DFT results

Crystal & Space group & Theory & Remark & Result & expt. \\
\hline
Ba2FeSnO6 & P4mm, no. 99 & r²SCAN & - & average volume per atom 13 Å3/atom & - \\
TlBa2PaO6 & R-3, no. 148 & HSE06 & - & theoretical E_gap 4.1 eV & - \\
Na2VSe2 & P-3m1, no. 164 & r2SCAN+rVV10 & - & volumetric mass density 3.92 g/cm3; E_coh per atom 3.53 eV/atom & - \\
Bi2Cd3I12 & P622, no. 177 & r2SCAN+rVV10 & - & heat of formation -0.5 eV/atom & - \\
Cs2RbI3 & C2/m, no. 12 & a learned potential, harmonic, on a structure that the potential relaxed and DFT didn't & - & frequency of the softest zone-centre optic mode with a machine-learning interatomic potential (negative when imaginary) 32 cm^-1; highest zone-centre mode wavenumber from an ML force field neglecting LO/TO splitting 81 cm^-1; MLIP-predicted frequency of the softest cell-doubling mode (negative for an unstable mode) 17 cm^-1; wavenumber of the largest imaginary mode from a machine-learned force field (written as negative, 0 if absent) 0 cm^-1; MLIP maximum phonon frequency 97 cm^-1; mean phonon frequency ⟨ω⟩ (MLIP) 56 cm^-1 & - \\
MgAl2S4 & R3m & r2SCAN+rVV10 & - & volumetric mass density 2.45 g/cm3; formation energy with respect to competing phases 181 meV per atom; E_coh per atom 4.32 eV/atom & - \\
Pb2FeVO6 & Amm2, no. 38 & r2SCAN+U & - & average volume per atom 13 Å3/atom & - \\
NaCuTe & C2/m, no. 12 & r2SCAN+rVV10 & - & average volume per atom 22 Å3/atom & NaCuTe (P4/nmm): volume = 22.73 Å³/atom (diffraction) \\
Mn7O12 & P-1, no. 2 & PBE & - & heat of formation -1.7 eV/atom & - \\
sodium niobate (NaNbO3) & Fddd, no. 70 & r²SCAN & - & volumetric mass density 4.13 g/cm3; formation energy with respect to competing phases 67 meV per atom; E_coh per atom 5.88 eV/atom & NaNbO3 (lueshite, Pbcm): density = 4.44 g/cm³ \\
Sr2Fe2O5 & Cmmm, no. 65 & r2SCAN+U & - & volumetric mass density 5.21 g/cm3; formation energy with respect to competing phases 30 meV per atom & - \\
Ba3Sr2Fe3O12 & R3m, no. 160 & r2SCAN+U & the magnetic order is undecided & magnetic moment per atom 0.6 μB per atom & - \\
CuC2O4·2H2O & C2/m & r2SCAN+rVV10 & - & magnetic moment per atom 0.0 μB per atom & - \\
LiNbN2 & P63/mmc & HSE06 & - & bulk modulus calculated with the HSE06 hybrid functional 151 GPa; HSE06 shear modulus G 62 GPa; Young's modulus E from the HSE06 hybrid functional 164 GPa & - \\
Na3LaSb2 & P21/m, no. 11 & r2SCAN+rVV10 & - & heat of formation -0.8 eV/atom & - \\
beta-vanadium pentoxide & P21/m, no. 11 & r2SCAN+U & - & volumetric mass density 3.71 g/cm3; formation energy with respect to competing phases 23 meV per atom & V2O5 (Pmmn): density = 3.4 g/cm³ (given as relative density) \\
Cs2AgF6 & I4/mmm, no. 139 & r2SCANh & - & theoretical lowest direct bandgap 1.69 eV; volumetric mass density 4.37 g/cm3 & - \\
Nb2MoB2 & P4/mbm, no. 127 & PBE & - & average volume per atom 12 Å3/atom & - \\
CeCo2Al6 & P4/mmm, no. 123 & r²SCAN & - & average volume per atom 16 Å3/atom & - \\
Sc3Cr2O3Cl9 & P-3, no. 147 & r2SCAN+rVV10 & - & average volume per atom 19 Å3/atom & - \\
PbBiO2F & P3m1 & HSE06 & - & theoretical lowest direct bandgap 3.51 eV & - \\
Ga2GeSe & P-4m2 & r²SCAN & - & formation energy with respect to competing phases 17 meV per atom & - \\
Na4CaMo2S6 & C2/m, no. 12 & r²SCAN & - & heat of formation -1.2 eV/atom & - \\
HfZr2O5Te & Pmmn, no. 59 & HSE06 & - & theoretical E_gap 1.4 eV & - \\
ordered Mg0.5Zn0.5CN2 & R-3m, no. 166 & r2SCAN+rVV10 & - & heat of formation -0.5 eV/atom & - \\
lutetium tantalate (LuTaO4) & P21, no. 4 & HSE06 & - & magnetic moment per atom 0.0 μB per atom & - \\
CaPr2S4 & I-42d, no. 122 & HSE06 & 4f levels left out & theoretical E_gap 2.9 eV & - \\
ordered Na0.5Li0.5SbO2 & Pc, no. 7 & PBE & - & magnetic moment per atom 0.0 μB per atom & - \\
HfPd3 & Pm-3m, no. 221 & r²SCAN & - & average volume per atom 16 Å3/atom & HfPd3 (P63/mmc): volume = 15.57 Å³/atom (diffraction) \\
bismuth tellurobromide (BiTeBr) & P3m1, no. 156 & HSE06 with spin-orbit coupling & - & offset of the lowest direct bandgap above the fundamental bandgap (HSE06 hybrid functional with spin–orbit interaction) 0.03 eV; HSE06 energy gap without minus with spin-orbit interaction 1.09 eV & - \\
Ti2Co3AlSn & R3m, no. 160 & PBE & - & heat of formation -0.5 eV/atom & - \\
zinc chloride (ZnCl2) & Pna21, no. 33 & r2SCAN+rVV10 & - & average volume per atom 24 Å3/atom & ZnCl2 (P21/c): volume = 25.33 Å³/atom (diffraction) \\